Simulation summary

With a Pourbaix diagram (r2SCAN, with tabulated energies of ions and oxides), we obtain for TlMo3Se3 (space group P63/m, No. 176) a proportion of atoms other than O and H forming aqueous or gaseous species at 0 V and pH 0 of 36 %, a volume of oxygen-bearing solid decomposition products relative to the original volume at 0 V and pH 0 of 0.0 and a Pourbaix decomposition energy at pH 0 and 0 V of 0.36 eV atom⁻¹.